DFT results

We ran r2SCAN+rVV10 on W<sub>2</sub>Mo<sub>2</sub>S<sub>3</sub>Te<sub>5</sub> [#6] (remark: doubtful: it includes the strain energy of another functional's geometry) and found that its formation enthalpy is -0.44 eV per atom.
When GaAl<sub>2</sub>P<sub>3</sub> [#9] is calculated with PBEsol, the formation enthalpy is -0.51 eV per atom.
When LiMg<sub>14</sub>Ti [#38] is calculated with PET-OMat-S (machine-learned potential), the formation enthalpy is 0.05 eV per atom.
When WGeSi<sub>2</sub>O<sub>8</sub> [#156] is calculated with revTPSS (remark: doubtful: it includes the strain energy of another functional's geometry), the formation enthalpy is -1.93 eV per atom.
When HfZrGe<sub>2</sub>O<sub>8</sub> [#115] is calculated with SevenNet-l3i5 (machine-learned potential), the formation enthalpy is -2.28 eV per atom.
When barium metastannate (BaSnO<sub>3</sub>) [#74] is calculated with vdW-DF2, the formation enthalpy is -2.46 eV per atom.
When carborundum (SiC) [#156] is calculated with PET-OMAD-S (machine-learned potential), the formation enthalpy is -0.06 eV per atom. Experimentally, SiC (phase not stated) has a formation enthalpy of -65.3 kJ/mol, or -0.338 eV/atom (298 K).
We ran SevenNet-l3i5 (machine-learned potential) on Nb<sub>2</sub>Mo<sub>2</sub>S<sub>3</sub>Se<sub>5</sub> [#156] (remark: doubtful: it includes the strain energy of another functional's geometry) and found that its formation enthalpy is -0.77 eV per atom.
We ran vdW-DF-cx on ordered Cd<sub>0.75</sub>Mg<sub>0.25</sub>Se [#65] (remark: doubtful: it includes the strain energy of another functional's geometry) and found that its formation enthalpy is -0.72 eV per atom.
When γ-MoC [P-6m2] is calculated with LAK, the formation enthalpy is -0.13 eV per atom. In the lab, it shows a formation enthalpy of -8.4 kJ/mol (simple hexagonal, 298 K).
We ran r2SCAN on Ga3Al2Sb5 [R3m] and found that its formation enthalpy is -0.25 eV per atom.
We ran PBEsol on HfZrTi<sub>4</sub>N<sub>6</sub> [#12] and found that its formation enthalpy is -1.92 eV per atom.
When tetragonal potassium metaniobate is calculated with BLYP (remark: doubtful: it includes the strain energy of another functional's geometry), the formation enthalpy is -2.55 eV per atom. As measured, KNbO3 (orthorhombic perovskite, Amm2) has a formation enthalpy of -1336 kJ/mol (powder, 298 K, oxide melt solution calorimetry with thermochemical cycle).
We ran r2SCAN on ordered Ga<sub>0.5</sub>Sc<sub>0.5</sub>N [#8] (remark: doubtful: it includes the strain energy of another functional's geometry) and found that its formation enthalpy is -1.19 eV per atom.
When ordered AlSb<sub>0.25</sub>As<sub>0.75</sub> [#25] is calculated with PBE+D3(BJ), the formation enthalpy is -0.32 eV per atom.
We ran PET-MAD-S 1.6 (machine-learned potential) on Si3Ge2Sn [P3m1] and found that its formation enthalpy is 0.08 eV per atom.
We ran LDA on GeBiSbTe4 [I-4m2] and found that its formation enthalpy is 0.00 eV per atom.
We ran PET-MAD-S 1.6 (machine-learned potential) on ordered AlP<sub>0.75</sub>As<sub>0.25</sub> [#25] and found that its formation enthalpy is -0.70 eV per atom.
When zinc-blende cadmium(II) telluride [#216] is calculated with LDA, the formation enthalpy is -0.36 eV per atom. Experiment gives it a formation enthalpy of -101 kJ/mol (metal solution calorimetry).
When Ga6As [R-3m] is calculated with r2SCAN+SOC (remark: doubtful: it includes the strain energy of another functional's geometry), the formation enthalpy is -0.02 eV per atom.
When Ni<sub>5</sub>Cu<sub>3</sub>Sn<sub>4</sub> [#156] is calculated with SevenNet-0 (machine-learned potential) (remark: doubtful: it relaxed to a cell whose proportions differ from the given one's by over 8%), the formation enthalpy is -0.05 eV per atom.
When CaIrO3-type sodium magnesium trifluoride (relaxed from Cmc2_1) is calculated with r2SCAN, the formation enthalpy is -3.48 eV per atom. In the lab, NaMgF3 (Pnma) shows a formation enthalpy of -1716 kJ/mol, or -3.557 eV/atom (298 K).
We ran LDA on Ba<sub>2</sub>LaTaO<sub>6</sub> [#12] (remark: doubtful: it includes the strain energy of another functional's geometry) and found that its formation enthalpy is -3.46 eV per atom.
When Y<sub>3</sub>AlN<sub>4</sub> [#166] is calculated with PBEsol (remark: doubtful: it includes the strain energy of another functional's geometry), the formation enthalpy is -1.61 eV per atom.